Computed values

formula & space group & case & functional & remark & result & measured \\
\hline
Mg3BN3 & P4/mmm, no. 123 & Au_i defect & the study of a defect (r²SCAN, against HSE06's band edges, with one trapped carrier's self-interaction removed) & - & defect's formation energy in mid-gap, under the growth that favours it 5.52 eV; interstitial's formation energy in mid-gap, from its element 5.15 eV & - \\
YNiBiO & P4/nmm, no. 129 & - & DFT-r2SCAN & the magnetic order is undecided & net magnetic moment 0.15 μB/atom & - \\
RbAlI3 & P2_1/c, no. 14 & - & r²SCAN+rVV10 & - & shear modulus 4 GPa; Young's modulus 11 GPa & - \\
Mn3Fe2(10-11) & R-3m, no. 166 & - & DFT-r2SCAN & - & surface energy 1.74 J/m2 & - \\
La3Pd4Sb4 & Immm, no. 71 & - & DFT-r2SCAN & - & calculated band gap 0.00 eV & - \\
AgAsO3 & C2/c, no. 15 & - & an optimally tuned hybrid (PBE-based) & - & tuned share of exact exchange at short range 42.5 %; spread of the Wannier function that it's tuned on 0.78 Å² & - \\
Zr2Fe3Ge(21-30) & P6_3/mmc, no. 194 & - & DFT-r2SCAN & - & work function 3.86 eV & - \\
MnPt2Al4 & P4/mmm, no. 123 & - & DFT-r2SCAN & - & shear modulus 71 GPa; Young's modulus 184 GPa & - \\
RuNbO4 & Cmmm, no. 65 & - & DFT-r2SCAN & - & bulk modulus 246 GPa & - \\
La2MgRuO6 & R-3, no. 148 & Ar_i defect & DFT-r2SCAN & - & binding energy of one added Ar atom -6.33 eV; volume that one added Ar atom takes up 30.7 Å³; change of the cell's net moment with one Ar atom added 0.00 μB & - \\
Mo3Zn2GaN & Fd-3m, no. 227 & - & DFT-r2SCAN & - & formation energy -0.21 eV/atom & - \\
Sr4BiTaV6O22 & P1, no. 1 & - & DFT-r2SCAN & the magnetic order is undecided & largest atomic moment 0.61 μB; magnetisation 0.05 T; lead of parallel spins over the best other order 0.0 meV per magnetic atom & - \\
ordered Mg0.5Hg0.25Cd0.25Se & I-42m, no. 121 & - & DFT-HSE06 & - & calculated band gap 1.94 eV & - \\
lithium niobite (LiNbO2) & - & - & DFT-HSE06 & - & calculated least direct gap 2.41 eV & - \\
La4Sb3Cl & I4/mmm, no. 139 & - & r²SCAN+rVV10 & - & formation energy -1.64 eV/atom & - \\
ZrTi4N6 & Cmcm, no. 63 & temperature: 1600 & PET-MAD, by classical dynamics at 300 K & - & linear thermal expansion at 300 K in dynamics under a universal potential 9.3 10⁻⁶/K & - \\
RbTbSe4 & P4/nbm & - & DFT-HSE06 & 4f levels left out & calculated band gap 1.26 eV & - \\
Ta3GaC2(10-10) & P6_3/mmc, no. 194 & - & the study of adsorption in BEEF-vdW (on RPBE's structures) & - & spread of the adsorption energy of O over BEEF-vdW's ensemble 0.31 eV & - \\
HfGaGe & Cmcm & - & DFT-r2SCAN & - & shear modulus 76 GPa; Young's modulus 187 GPa & - \\
ScZr3Sb2 & P4mm & - & derived from r²SCAN, and from the RPA on the lowest face (on RPBE's orbitals, with r²SCAN's relaxation) & - & ratio of shear modulus times atomic spacing to surface energy by the RPA 9.3 & - \\
LuSb24As7S48 & Cm, no. 8 & - & r²SCAN+D4 & - & density 4.41 g/cm³; energy above competing phases 18 meV/atom & - \\
La2S3 & Pnma, no. 62 & - & a calculation of effective masses (r²SCAN on HSE06's structure, without spin-orbit coupling) & - & holes' distance to the next band at their edge 0.02 eV & - \\
scheelite-type CaWO4 & - & - & r²SCAN+U & - & volume 13.0 Å³/atom & volume 13.02 Å³/atom (298 K, diffraction) \\
BaNb7O9 & P4/mmm, no. 123 & Mg_i defect & DFT-r2SCAN & - & binding energy of one added Mg atom -0.70 eV; voltage for one added Mg atom -0.35 V; volume that one added Mg atom takes up 11.3 Å³; change of the cell's net moment with one Mg atom added 0.00 μB & - \\
Na5AgGe2S7 & C2/c, no. 15 & - & DFT-r2SCAN & - & formation energy -0.97 eV/atom & - \\
ZnIn2SnP4 & I-4 & - & DFT-r2SCAN & - & density 4.63 g/cm³; energy above competing phases 3 meV/atom; cohesive energy 3.20 eV/atom & - \\
VMo5 & Cmmm, no. 65 & - & DFT-r2SCAN & 47% if the elements aren't told apart & share of the equilibrium shape on its main form of face 28 % & - \\
ordered MgGe0.5Si0.5N2 & Pmn2_1, no. 31 & - & r²SCAN (on a learned potential's structures, which DFT didn't relax again where its forces were small, with any size correction from that potential's own relaxations) & - & migration barrier for interstitial Cu along the easiest path 0.274 eV & - \\
Sr2Y2Hf2O9 & P-3c1, no. 165 & - & DFT-HSE06 & - & formation energy -3.38 eV/atom & - \\
Na2CuTaSe4(011) & Fddd, no. 70 & - & DFT-r2SCAN & perhaps lowered by a distortion & surface energy 0.10 J/m2 & - \\
Ca4HfN4(100) & P-1, no. 2 & - & DFT-r2SCAN & - & surface energy 1.18 J/m2 & - \\
PdAl8Si7O28 & P1 & - & DFT-r2SCAN & - & formation energy -2.89 eV/atom & - \\